DFT results

formula & space group & case & theory & mean atomic volume [Å^3/atom] & measured \\
\hline
Mo₂W₂V & I4/mmm & - & r2SCAN & 15 & - \\
Si₂₂BAsO₄₈ & C2 & - & r2SCAN & 12 & - \\
ThIr2As & Cmcm & - & r2SCAN & 19 & - \\
Cu₂NiMg₂Si & C2/m & - & HSE06 & 14 & - \\
Ba3H2Si2O6 & P-3m1 & - & r2SCAN+rVV10 & 16 & - \\
Cu3WO6 & Pa-3 & - & r2SCAN & 12 & volume = 11.75 Å³/atom (diffraction) \\
Cr₅BaTe₂Se₆ & C2/m & - & r2SCAN & 23 & - \\
Ti₁₅BaC₁₂O₆ & C2/m & - & r2SCAN & 12 & - \\
Al₂₃Ti₈ & P-4m2 & spin-restricted & r2SCAN & 16 & - \\
Al₂AgO₄ & P2/m & - & r2SCAN & 11 & - \\
corundum-type Nb₂Mg₄O₉ & - & - & r2SCAN+rVV10 & 11 & volume = 10.79 Å³/atom (diffraction) \\
AlAu₂OsHf₃ & Cmcm & - & r2SCAN & 18 & - \\
ilmenite-type ZnSiO3 & R-3 & - & r2SCAN & 9 & ZnSiO3 (C2/c): volume = 11.05 Å³/atom (diffraction) \\
MnAuTe4 & P2/m & - & PBEsol & 25 & - \\
Ba2SiO4 & P63 & - & r2SCAN & 16 & Ba2SiO4 (Pnma): volume = 15.84 Å³/atom (diffraction) \\
Sn₂IrNa & Cmcm & - & rev-vdW-DF2 & 22 & - \\
HfPt6Ag & P4/mmm & - & r2SCAN & 16 & - \\
FeMgO₂ & I4₁/amd & - & HSE06 & 10 & - \\
Ni3In2Al2 & I4/mmm & - & r2SCAN & 15 & - \\
Ta₃O₇Br & Cmcm & - & r2SCAN & 16 & - \\
kotoite-type cadmium orthoborate & - & - & HSE06 & 12 & volume = 11.70 Å³/atom (290 K, diffraction) \\
Fe₄Sb₅Te₃ & P1 & - & r2SCAN & 21 & - \\
Zr2Ti6N7 & Fm-3m & - & r2SCAN & 11 & - \\
SnPbGa₁₅Sb₁₅ & Cm & - & HSEsol & 29 & - \\